Within DFT-LDA, IrPtSn4 (No. 123) is found to have an atomic volume of 21.2 Å3/atom. Within SevenNet-l3i5 (machine-learned potential), BaSrCaRuO6 (No. 82) is found to have an atomic volume of 14.6 Å3/atom. Within DFT (PBEsol), Na2InSbBr6 (No. 146) is found to have an atomic volume of 32.7 Å3/atom. TaW2N3 (P4/mmm) was studied in DFT (PBEsol), where its atomic volume equals 11.7 Å3/atom. Within r2SCAN meta-GGA, Rh3PtGa2 (No. 10) (+3% biaxial strain in the (001) plane) is found to have an atomic volume of 14.4 Å3/atom. CrIr3 (Pm-3m) (+3% uniaxial strain along [111]) was studied in vdW-DF, where its atomic volume equals 14.7 Å3/atom. TiGe (No. 71) was studied in HSE03, where its atomic volume equals 16.5 Å3/atom. GaAlN2 (R-3m) (at 6 GPa) was studied in r2SCAN meta-GGA, where its atomic volume equals 8.6 Å3/atom. Rb2BaSnI6 (No. 146) was studied in r2SCAN+SOC, where its atomic volume equals 51.4 Å3/atom. Within DFT-LDA, WMoRu2 (P4/mmm) is found to have an atomic volume of 14.2 Å3/atom. BaSrPd2As2 (No. 164) was studied in r2SCAN meta-GGA, where its atomic volume equals 25.0 Å3/atom. Mg4SSe2Te (R3m) was studied in PET-OMat-S (machine-learned potential), where its atomic volume equals 27.7 Å3/atom. Ti3Cu (I4/mmm) was studied in EAM (force field) (remark: doubtful: it relaxed to a cell whose proportions differ from the given one's by over 8%), where its atomic volume equals 16.4 Å3/atom. As measured, Ti3Cu (P4/mmm) has a volume of 15.53 Å³/atom (diffraction). CrB-type ScSi (No. 63) was studied in r2SCAN-L, where its atomic volume equals 17.9 Å3/atom. Au2ZnSiTe4 (No. 121) was studied in HSE06 hybrid DFT, where its atomic volume equals 29.4 Å3/atom. Sn2GeSiO6 (R3) was studied in r2SCAN+rVV10, where its atomic volume equals 13.9 Å3/atom.